Computed values

crystal & symmetry & experimental value & functional & remark & result \\
\hline
ordered Cd$_{0.5}$Zn$_{0.5}$GeO$_{3}$ & #146 & - & MACE-MPA-0 (machine-learned potential) & - & c$_{44}$ 18.57 GPa; Poisson's ratio (Voigt–Reuss–Hill average) 0.308; polycrystalline P-wave velocity 4.969 km s⁻¹; transverse sound velocity v$_{t}$ of the polycrystalline aggregate 2.619 km s⁻¹; Debye temperature from elastic constants 390.4 K \\
ZnMnOS & #156 & - & DFT-PBE & - & c$_{44}$ 19.60 GPa; largest on-site spin moment 4.424 Bohr magnetons; Poisson's ratio (Voigt–Reuss–Hill average) 0.354; polycrystalline P-wave velocity 5.369 km s⁻¹; transverse sound velocity v$_{t}$ of the polycrystalline aggregate 2.553 km s⁻¹; Debye temperature from elastic constants 334.0 K \\
InAlSb2 & P3m1 & - & MACE-MPA-0 (machine-learned potential) & - & c$_{44}$ 18.31 GPa; Poisson's ratio (Voigt–Reuss–Hill average) 0.301; H$_{V}$ (empirical estimate) 3.051 GPa; polycrystalline P-wave velocity 3.821 km s⁻¹; transverse sound velocity v$_{t}$ of the polycrystalline aggregate 2.040 km s⁻¹; Debye temperature from elastic constants 211.6 K \\
B11 AgZr & #129 & - & PET-MAD-S 1.6 (machine-learned potential) & - & c$_{44}$ 62.92 GPa; Poisson's ratio (Voigt–Reuss–Hill average) 0.315; polycrystalline P-wave velocity 4.372 km s⁻¹; transverse sound velocity v$_{t}$ of the polycrystalline aggregate 2.273 km s⁻¹; Debye temperature from elastic constants 278.4 K \\
rocksalt titanium(IV) carbide & #225 & C44 = 175 GPa, Poisson's ratio = 0.191 (NaCl type, 293 K), longitudinal speed of sound = 10.03 km/s (298 K), transverse speed of sound = 6.1 km/s (ceramic, 96% dense, pulse-echo ultrasonic), Debye temperature = 940 K (from elastic constants, per gram-atom of alloy) & revPBE & - & c$_{44}$ 164.1 GPa; Poisson's ratio (Voigt–Reuss–Hill average) 0.212; polycrystalline P-wave velocity 9.929 km s⁻¹; transverse sound velocity v$_{t}$ of the polycrystalline aggregate 6.001 km s⁻¹; Debye temperature from elastic constants 906.9 K \\
Mo & Im-3m & C44 = 110 GPa (single crystal, 293 K, ultrasonic) & DFT-PBEsol & - & c$_{44}$ 105.7 GPa \\
Co$_{3}$Mn & #187 & - & MACE-MPA-0 (machine-learned potential) & - & c$_{44}$ 77.66 GPa; Poisson's ratio (Voigt–Reuss–Hill average) 0.287; polycrystalline P-wave velocity 5.842 km s⁻¹; transverse sound velocity v$_{t}$ of the polycrystalline aggregate 3.193 km s⁻¹; Debye temperature from elastic constants 480.8 K \\
AgMg$_{14}$Sb & #187 & - & SevenNet-l3i5 (machine-learned potential) & - & c$_{44}$ 8.33 GPa; Poisson's ratio (Voigt–Reuss–Hill average) 0.395; polycrystalline P-wave velocity 4.482 km s⁻¹; transverse sound velocity v$_{t}$ of the polycrystalline aggregate 1.867 km s⁻¹; Debye temperature from elastic constants 223.2 K \\
Ti & P6/mmm & C44 = 70.5 GPa (300 K, measured polycrystal stiffness); Ti (P63/mmc): Poisson's ratio = 0.34 (>99% pure), longitudinal speed of sound = 6.07 km/s (298 K), transverse speed of sound = 3.12 km/s (commercially pure); Ti (phase not stated): Debye temperature = 420 K (low temperature limit) & PET-OMat-S (machine-learned potential) & - & c$_{44}$ 49.07 GPa; Poisson's ratio (Voigt–Reuss–Hill average) 0.252; polycrystalline P-wave velocity 6.401 km s⁻¹; transverse sound velocity v$_{t}$ of the polycrystalline aggregate 3.685 km s⁻¹; Debye temperature from elastic constants 472.4 K \\
ordered Ga$_{0.75}$Al$_{0.25}$N & #156 & - & GFN1-xTB (tight binding) & - & c$_{44}$ 41.66 GPa; Poisson's ratio (Voigt–Reuss–Hill average) 0.275; H$_{V}$ (empirical estimate) 7.800 GPa; polycrystalline P-wave velocity 5.931 km s⁻¹; transverse sound velocity v$_{t}$ of the polycrystalline aggregate 3.304 km s⁻¹; Debye temperature from elastic constants 468.1 K \\
Mn$_{3}$RuS$_{8}$ & #148 & - & PET-OMat-S (machine-learned potential) & - & c$_{44}$ 161.8 GPa \\
fcc platinum & - & C44 = 76.5 GPa (single crystal, 300 K), Poisson's ratio = 0.39 (298 K), longitudinal speed of sound = 3.96 km/s (polycrystal, 293 K), transverse speed of sound = 1700 m/s (298 K, approximate typical value), Debye temperature = 230 K (fcc) & DFT (r2SCAN) & - & c$_{44}$ 60.65 GPa; Poisson's ratio (Voigt–Reuss–Hill average) 0.408; polycrystalline P-wave velocity 4.028 km s⁻¹; transverse sound velocity v$_{t}$ of the polycrystalline aggregate 1.590 km s⁻¹; Debye temperature from elastic constants 216.1 K \\
CuCdO$_{2}$ & #123 & - & PET-OMat-S (machine-learned potential) & - & c$_{44}$ 31.63 GPa; Poisson's ratio (Voigt–Reuss–Hill average) 0.397; polycrystalline P-wave velocity 4.992 km s⁻¹; transverse sound velocity v$_{t}$ of the polycrystalline aggregate 2.067 km s⁻¹; Debye temperature from elastic constants 305.2 K \\
In$_{2}$Sc$_{3}$Y$_{2}$N$_{7}$ & #160 & - & PET-OMat-S+D3(BJ) (machine-learned potential) & - & c$_{44}$ 95.39 GPa; Poisson's ratio (Voigt–Reuss–Hill average) 0.247; polycrystalline P-wave velocity 7.332 km s⁻¹; transverse sound velocity v$_{t}$ of the polycrystalline aggregate 4.248 km s⁻¹; Debye temperature from elastic constants 604.4 K \\
BSbO$_{4}$ & #141 & - & SevenNet-l3i5 (machine-learned potential) & - & c$_{44}$ 121.0 GPa; Poisson's ratio (Voigt–Reuss–Hill average) 0.238; polycrystalline P-wave velocity 7.574 km s⁻¹; transverse sound velocity v$_{t}$ of the polycrystalline aggregate 4.440 km s⁻¹; Debye temperature from elastic constants 697.5 K \\
MgZnSn2O6 & R3 & - & rigid-ion Morse (force field) & - & c$_{44}$ 47.20 GPa; Poisson's ratio (Voigt–Reuss–Hill average) 0.312; polycrystalline P-wave velocity 6.159 km s⁻¹; transverse sound velocity v$_{t}$ of the polycrystalline aggregate 3.222 km s⁻¹; Debye temperature from elastic constants 477.6 K \\
Ca$_{4}$RbAsO$_{3}$ & #187 & - & MACE-MPA-0 (machine-learned potential) & - & c$_{44}$ 6.82 GPa; Poisson's ratio (Voigt–Reuss–Hill average) 0.331; polycrystalline P-wave velocity 4.234 km s⁻¹; transverse sound velocity v$_{t}$ of the polycrystalline aggregate 2.129 km s⁻¹; Debye temperature from elastic constants 243.3 K \\
ordered Sc$_{0.875}$Al$_{0.125}$N & #166 & - & PET-OMat-S (machine-learned potential) & - & c$_{44}$ 135.8 GPa \\
VTa$_{5}$N$_{6}$ & #189 & - & SevenNet-l3i5 (machine-learned potential) & - & c$_{44}$ 153.5 GPa; Poisson's ratio (Voigt–Reuss–Hill average) 0.334; polycrystalline P-wave velocity 6.110 km s⁻¹; transverse sound velocity v$_{t}$ of the polycrystalline aggregate 3.051 km s⁻¹; Debye temperature from elastic constants 453.8 K \\
Al$_{2}$IrLi & #225 & - & DFT-PBEsol & - & c$_{44}$ 111.3 GPa; intraband plasma frequency ω$_{p}$ (isotropic average) 7.076 eV; direction-averaged ρλ 8.449 10⁻¹⁶ Ω m²; Poisson's ratio (Voigt–Reuss–Hill average) 0.299; polycrystalline P-wave velocity 5.499 km s⁻¹; transverse sound velocity v$_{t}$ of the polycrystalline aggregate 2.946 km s⁻¹ \\
Sn$_{2}$Ge$_{5}$C & #156 & - & GFN1-xTB (tight binding) & - & c$_{44}$ 19.81 GPa; Poisson's ratio (Voigt–Reuss–Hill average) 0.405; H$_{V}$ (empirical estimate) 2.245 GPa; polycrystalline P-wave velocity 4.056 km s⁻¹; transverse sound velocity v$_{t}$ of the polycrystalline aggregate 1.619 km s⁻¹; Debye temperature from elastic constants 193.7 K \\
SnMgLi$_{2}$ & #194 & - & PET-MAD-S 1.6 (machine-learned potential) & - & c$_{44}$ 13.19 GPa; Poisson's ratio (Voigt–Reuss–Hill average) 0.210; polycrystalline P-wave velocity 4.544 km s⁻¹; transverse sound velocity v$_{t}$ of the polycrystalline aggregate 2.753 km s⁻¹; Debye temperature from elastic constants 325.3 K \\
r-boron nitride & #160 & - & GFN1-xTB (tight binding) & - & c$_{44}$ 0.45 GPa \\
Na & Im-3m & C44 = 4.2 GPa (cubic, single crystal, 298 K, adiabatic), Poisson's ratio = 0.32 (polycrystal) & DFT (r2SCAN) & - & c$_{44}$ 6.24 GPa; Poisson's ratio (Voigt–Reuss–Hill average) 0.335 \\
Cd$_{3}$Na$_{2}$S$_{4}$ & #215 & - & DFT-PBEsol & - & c$_{44}$ 14.06 GPa \\
VMo2C3 & P-6m2 & - & SevenNet-l3i5 (machine-learned potential) & - & c$_{44}$ 142.2 GPa; Poisson's ratio (Voigt–Reuss–Hill average) 0.301; polycrystalline P-wave velocity 8.556 km s⁻¹; transverse sound velocity v$_{t}$ of the polycrystalline aggregate 4.563 km s⁻¹; Debye temperature from elastic constants 702.8 K \\
ordered Ba$_{0.5}$Sr$_{0.5}$PbO$_{3}$ & #123 & - & MACE-MPA-0 (machine-learned potential) & - & c$_{44}$ 38.49 GPa; Poisson's ratio (Voigt–Reuss–Hill average) 0.287; polycrystalline P-wave velocity 4.811 km s⁻¹; transverse sound velocity v$_{t}$ of the polycrystalline aggregate 2.628 km s⁻¹; Debye temperature from elastic constants 345.7 K \\
CuO (copper monoxide) & #216 & - & DFT (LDA) & - & c$_{44}$ 36.59 GPa \\
CuTi & #187 & Cu0.5Ti0.5 (alloy, amorphous): Debye temperature = 326 K (calorimetric, melt-spun ribbon, from low-temperature T^3 term, pulse calorimetry); CuTi (amorphous): Poisson's ratio = 0.36 (293 K) & EAM (force field) & doubtful: it relaxed to a cell whose proportions differ from the given one's by over 8% & c$_{44}$ 37.01 GPa; Poisson's ratio (Voigt–Reuss–Hill average) 0.345; polycrystalline P-wave velocity 4.794 km s⁻¹; transverse sound velocity v$_{t}$ of the polycrystalline aggregate 2.334 km s⁻¹; Debye temperature from elastic constants 316.1 K \\
Mg6S4TeSe & R3 & - & MACE-MPA-0 (machine-learned potential) & - & c$_{44}$ 14.45 GPa \\
CsKH6GeO6 & R3 & - & SevenNet-0 (machine-learned potential) & - & c$_{44}$ 10.32 GPa; Poisson's ratio (Voigt–Reuss–Hill average) 0.384; polycrystalline P-wave velocity 3.109 km s⁻¹; transverse sound velocity v$_{t}$ of the polycrystalline aggregate 1.351 km s⁻¹; Debye temperature from elastic constants 201.4 K \\
L10 CoNi & P4/mmm & - & PET-OMat-S (machine-learned potential) & - & c$_{44}$ 133.4 GPa; Poisson's ratio (Voigt–Reuss–Hill average) 0.290; polycrystalline P-wave velocity 5.944 km s⁻¹; transverse sound velocity v$_{t}$ of the polycrystalline aggregate 3.233 km s⁻¹; Debye temperature from elastic constants 485.4 K \\